{"compound": "HfTa4N4", "space_group": "I4/m", "method": "OFR2", "density of states within about 0.2 eV of the Fermi level [states/eV per atom]": 0.414}
{"compound": "CsKTl2Se4", "space_group": "I422", "system": "I422 order with 100% unlike pairs", "method": "HSE06", "volume [Å³ per atom]": 33.0}
{"compound": "YAsO4", "space_group": "P2_1/c", "method": "PBEsol", "bulk modulus [GPa]": 172, "lab value": "YAsO4 (zircon, I41/amd): bulk modulus 142 GPa (powder, 300 K, high-pressure XRD)"}
{"compound": "La5V2O12", "space_group": "C2/m", "system": "spins ferromagnetic", "method": "r2SCAN", "volume [Å³ per atom]": 14.8}
{"compound": "BaZnPb2", "space_group": "I4/mmm", "system": "+1% uniaxial strain along [110]", "method": "PBEsol", "density of states within about 0.2 eV of the Fermi level [states/eV per atom]": 0.476, "energy relative to the unstrained cell [meV/atom]": 0.358, "uniaxial stress, positive in tension [GPa]": 0.442}
{"compound": "Sr3MgFe2O9", "space_group": "P-3m1", "system": "-4.5% biaxial strain in the (0001) plane", "method": "PBEsol+SOC", "largest spin moment on one atom [μB]": 2.147, "largest orbital moment on one atom, in size [μB]": 0.002}
{"compound": "CuIn3Sb2Se2", "space_group": "P-4m2", "method": "LDA", "remark": "doubtful: it includes the strain energy of another functional's geometry", "formation energy [eV per atom]": -0.18}
{"compound": "AlB3N4", "space_group": "Imm2", "method": "r2SCAN+D3(BJ)", "volume [Å³ per atom]": 10.3}
{"compound": "SrPtCd6", "space_group": "P4/mmm", "method": "MACE-MPA-0 (machine-learned potential)", "remark": "without LO-TO splitting", "highest zone-center phonon frequency [cm⁻¹]": 136}
{"compound": "TlNaZn3O4", "space_group": "Cm", "method": "PBEsol", "remark": "doubtful", "hole mass (harmonic mean over directions) [m_e]": 1.641}
{"compound": "Au6InSn", "space_group": "Cmmm", "method": "rMS-RPBEl", "computed band gap [eV]": 0.00}
{"compound": "Hf2SnO", "space_group": "Fdd2", "system": "at 4 GPa", "method": "MS-PBEl", "density of states within about 0.2 eV of the Fermi level [states/eV per atom]": 0.267}
{"compound": "MnPd4Ag", "space_group": "P-1", "method": "MACE-MPA-0 (machine-learned potential)", "bulk modulus [GPa]": 135}
{"compound": "Ta2Se5", "space_group": "Pmmn", "method": "GLLB-SC", "mean electron effective mass [electron masses]": 0.81}
{"compound": "Ni2Cu4Al9", "space_group": "P-3m1", "system": "at 5 GPa", "method": "r2SCAN", "volume [Å³ per atom]": 13.6}
{"compound": "Cr4CoRh", "space_group": "F-43m", "method": "TPSS", "density of states within about 0.2 eV of the Fermi level [states/eV per atom]": 0.818}
{"compound": "Cr2MoVN4", "space_group": "P-6m2", "method": "vdW-DF2", "computed band gap [eV]": 0.00}
{"compound": "LiMgPtBi", "space_group": "F-43m", "system": "on the lattice of LiMgPtSb", "method": "PBEsol", "elastic constant C44 [GPa]": 50.35, "Poisson's ratio (Hill average)": 0.381, "longitudinal speed of sound in a polycrystal [km/s]": 3.804, "transverse speed of sound in a polycrystal [km/s]": 1.667, "elastic Debye temperature [K]": 218.6}
{"compound": "CsPbH", "space_group": "P2_1/m", "method": "PBEsol", "lowest optical phonon at the zone centre (negative if imaginary) [cm⁻¹]": 44.00}
{"compound": "FePt2Ga", "space_group": "I4/mmm", "system": "+1% uniaxial strain along [001]", "method": "OFR2", "computed band gap [eV]": 0.00}
{"compound": "CFN", "space_group": "P4/nmm", "method": "rVV10", "lowest optical phonon at the zone centre (negative if imaginary) [cm⁻¹]": 59.24}
{"compound": "HfZrIr2Co2Pb2", "space_group": "P-4m2", "method": "MACE-MPA-0 (machine-learned potential)", "formation energy [eV per atom]": -0.17}
{"compound": "Mg2HfGa", "space_group": "P4/mmm", "method": "LDA", "density of states within about 0.2 eV of the Fermi level [states/eV per atom]": 0.430, "mean Fermi velocity [10⁵ m/s]": 5.166}
{"compound": "Cs2RbCrF6", "space_group": "Fm-3m", "method": "MS-B86bl", "net magnetic moment [μB per atom]": 0.30}
{"compound": "Sc4SnPTe2", "space_group": "P2/m", "method": "HSE06", "volume [Å³ per atom]": 23.6}
{"compound": "MgMoF6", "space_group": "P-31c", "system": "-0.8% biaxial strain in the (0001) plane", "method": "CHGNet 0.3.0 (machine-learned potential)", "energy relative to the unstrained cell [meV/atom]": 0.272, "mean in-plane stress, positive in tension [GPa]": -0.413}
{"compound": "Sr5LaN4", "space_group": "C2/m", "method": "PET-MAD-S 1.6 (machine-learned potential)", "volume [Å³ per atom]": 23.8}
{"compound": "Ti2NbAl9", "space_group": "C2/m", "method": "PBEsol", "volume [Å³ per atom]": 15.6}
{"compound": "Ca2TiO4", "space_group": "P4_122", "system": "+0.5% uniaxial strain along [001]", "method": "PBEsol", "mean electron effective mass [electron masses]": 1.32}
{"compound": "Ti5Al11", "space_group": "P4mm", "system": "+1.2% uniaxial strain along [110]", "method": "BEEF-vdW", "density of states within about 0.4 eV of the Fermi level [states/eV per atom]": 0.492, "energy relative to the unstrained cell [meV/atom]": 1.350, "uniaxial stress, positive in tension [GPa]": 2.404}
{"compound": "InGeBi", "space_group": "Pnma", "method": "MACE-MPA-0 (machine-learned potential)", "formation energy [eV per atom]": 0.16}
{"compound": "HfMoVS6", "space_group": "P312", "method": "PET-OMat-S (machine-learned potential)", "remark": "doubtful: it includes the strain energy of another functional's geometry", "formation energy [eV per atom]": -0.94}